Computed values

Calculations on BaPtZnGe2 (space group I-4m2) with HSE06 yield a theoretical band-gap energy of 0.00 eV.
Experiment gives LiF (Fm-3m) a volume of 8.17 Å³/atom (diffraction). Calculations on LiF (space group P63/mmc) with HSEsol+SOC yield an atomic volume of 9.2 Å^3/atom.
With LDA, we obtain for In2BiS (space group R-3m) an enthalpy of formation of -0.21 eV atom⁻¹.
Calculations on MgZnHgCl6 (space group Cm) with r2SCAN+rVV10 yield an electron effective mass m* of 0.58 m_0.
With PBEsol, we obtain for RhB (space group P-6m2) an electronic density of states near the Fermi level (within about 0.2 eV) of 0.320 states/eV per atom, a mean Fermi speed of 3.197 10⁵ m/s, a free-carrier plasma energy averaged over all directions of 3.298 eV, a bare in-plane plasma frequency ωp,ab of 3.558 eV, a ⟨ρλ⟩ (orientational average) of 16.75 10⁻¹⁶ Ω m² and an in-plane ρλ product of 14.47 10⁻¹⁶ Ω m².
With HSE06, we obtain for ZnZrRuRh (space group F-43m) a theoretical band-gap energy of 0.00 eV.
With PET-OMat-S (machine-learned potential), we obtain for NbTa3CN3 (space group P3m1) a compression modulus of 321 GPa.
Calculations on Mg2Ga2PN (space group Imma) with HSE06 yield an atomic volume of 16.5 Å^3/atom.
With PBEsol on HSE06 bands with spin–orbit coupling, we obtain for NaAlSe2 (space group R-3m) an electron mobility averaged over all directions at 300 K of 97.73 cm² V⁻¹ s⁻¹, an electron mobility perpendicular to the c axis at 300 K of 115.5 cm² V⁻¹ s⁻¹ and an electron mobility along the c axis at 300 K of 62.11 cm² V⁻¹ s⁻¹.
Measurements on unstrained ZnS (4H, P63mc) find a band gap of 3.85 eV. Calculations on 4H-ZnS (under uniaxial strain of -0.8% in the [0001] direction) with WC yield a theoretical Eg (direct) of 2.433 eV.
With SevenNet-0 (machine-learned potential), we obtain for SrO4 (space group C2/c) (remark: doubtful: it relaxed to a cell whose proportions differ from the given one's by over 8%; without LO-TO splitting) a top zone-centre optical mode of 1100 1/cm.
With MACE-MPA-0+D3(BJ) (machine-learned potential), we obtain for AgScS2 (space group P-4m2) (remark: without LO-TO splitting) a top zone-centre optical mode of 328 1/cm.
Calculations on Ag2FeSiS4 (space group Fmm2) with HSE06 yield an atomic volume of 21.2 Å^3/atom.
With vdW-DF-cx, we obtain for Heusler HfCo2Sn (space group Fm-3m) an electronic density of states near the Fermi level (within about 0.2 eV) of 0.535 states/eV per atom, a mean Fermi speed of 2.558 10⁵ m/s, an electron spin polarization in an energy window around EF of -13.48 % and a largest atomic spin magnetic moment of 1.000 μ_B.
Calculations on Sn5SiP6 (space group Cm) with SevenNet-0 (machine-learned potential) (remark: doubtful: it includes the strain energy of another functional's geometry) yield a SnP–SiP mixing energy (R3m endmembers as reference) of 30.44 meV per atom.
Calculations on CdMgSeTe (space group I212121) with TASK yield an electron effective mass m* of 0.24 m_0.
With PET-OMat-S (machine-learned potential), we obtain for In5As3SO2 (space group Pmm2) (under uniaxial strain of -1.6% in the [100] direction) a lowest Γ-point phonon frequency excluding acoustic modes (imaginary reported as negative) of 20.41 1/cm.
Calculations on TaIrGa5 (space group P4/mmm) with PBEsol yield a G_Hill of 35.79 GPa, an E_VRH of 98.91 GPa, an elastic stiffness coefficient c11 of 170.6 GPa, an elastic stiffness coefficient c12 of 118.6 GPa, an elastic stiffness coefficient c13 of 118.2 GPa and an elastic stiffness coefficient c33 of 214.4 GPa.
With LDA, we obtain for SnMoTe4 (space group P-6m2) an enthalpy of formation of -0.09 eV atom⁻¹.
Calculations on BaCu2Te2 (space group P-3m1) with DD-r2SCANH yield a theoretical band-gap energy of 1.41 eV.
Calculations on Ca2Ge4AsP3 (space group Pm) with r2SCAN+rVV10+SOC yield an atomic volume of 20.9 Å^3/atom.
With rev-vdW-DF2, we obtain for Na2MgHgF6 (space group R3) an atomic volume of 13.9 Å^3/atom.
Calculations on CaMgZn2Al (space group I-4m2) (under biaxial strain of +1.5% in the (001) plane, other dimensions fixed) with PBEsol yield an electronic density of states near the Fermi level (within about 0.2 eV) of 0.496 states/eV per atom, an energy relative to the unstrained structure of 3.297 meV per atom and a mean in-plane stress σ∥ (positive = tensile) of 1.665 GPa.
With PET-OMAD-S (machine-learned potential), we obtain for ScHfP2 (space group R-3m) (remark: without LO-TO splitting) a top zone-centre optical mode of 369 1/cm.